DFT results

PBE+U gives AuCuO in Cmme a calculated E_gap of 0.41 eV.

PBEsol0 gives Bi2FeAlO6 in R3 (biaxially strained by +3% in the (0001) plane) (remark: not the ground state) a calculated E_gap of 3.75 eV.

GGA-PBEsol gives TiSi2O6 in C2 a calculated E_gap of 4.35 eV.

DFT-LDA predicts that TlGaSeTe in P4mm has a calculated E_gap of 0.00 eV.

GGA-PBEsol gives ZrNb4C2N3 in R3m (biaxially strained by -1.6% in the (0001) plane) a calculated E_gap of 0.00 eV.

PBE+D3(BJ) gives CuInPCl in I212121 (+2% equibiaxial strain in (001), other strain components zero) a calculated E_gap of 0.38 eV.

DFT-LDA gives Al3GaS6 in R3 a calculated E_gap of 1.81 eV.

SCAN gives AuTe2I in Pmma (biaxially strained by -1.5% in the (010) plane) a calculated E_gap of 0.00 eV.

DFT-LDA gives BaPbZrHfO6 in Pmm2 a calculated E_gap of 3.29 eV.

HSE06@PBE gives calcite-type zinc carbonate (biaxially strained by +1.5% in the (0001) plane) a calculated E_gap of 5.83 eV.

DFT-LDA gives LuIn2Bi2As in P-6m2 a calculated E_gap of 0.00 eV.

GGA-PBEsol gives In2GaAlSb4 in Pmm2 (remark: doubtful: the gap is so narrow that the bands may be crossed or inverted) a calculated E_gap of 0.13 eV.

revPBE predicts that NaYGe2O6 in P4/mmm (under 4 GPa pressure) has a calculated E_gap of 1.19 eV.

GGA-PBEsol gives TaNbCN in Amm2 (Pm before optimization) a calculated E_gap of 0.00 eV.

HSE06 hybrid DFT predicts that MnPtTe2 in Pmma (+1% uniaxial strain along [100]) has a calculated E_gap of 0.00 eV.

GGA-PBE gives tetragonal SiS2 in I-42d (+0.8% biaxial strain in the (001) plane) a calculated E_gap of 3.32 eV.

PW91 gives La4Ti3O12 in R-3 a calculated E_gap of 3.01 eV. Measurements on it find a band gap of 3.95 eV (powder, diffuse reflectance onset).

optB88-vdW predicts that MoSeTe in P-6m2 (+0.75% uniaxial deformation along [1-100]) has a calculated E_gap of 0.35 eV.

HSE06@PBE gives BiSbSeTe2 in R3m (remark: doubtful: the gap is so narrow that the bands may be crossed or inverted) a calculated E_gap of 0.02 eV.

revPBE gives zinc-blende SiGe in F-43m a calculated E_gap of 0.62 eV. In the lab, Si0.5Ge0.5 (alloy, amorphous) shows an optical gap of 1.43 eV (film, hydrogenated a-Si,Ge:H, about 50 at.% Ge, magnetron sputtered, Tauc plot).

DFT-LDA predicts that AsCoO2S in Pmm2 (under 4.5 GPa pressure) has a calculated E_gap of 0.00 eV.

GW (G₀W₀@PBE) gives Al2PSb in R3m a calculated E_gap of 1.16 eV.

GGA-PBE predicts that WSSe in P-6m2 has a calculated E_gap of 0.85 eV. Measurements on WSSe (P3m1) find an optical gap of 1.9 eV (film, 1 layer, 0 K, photoluminescence).

GGA-PBE predicts that Sr2TiTaO6 in P4/mmm (-1.5% uniaxial deformation along [100]) has a calculated E_gap of 0.00 eV.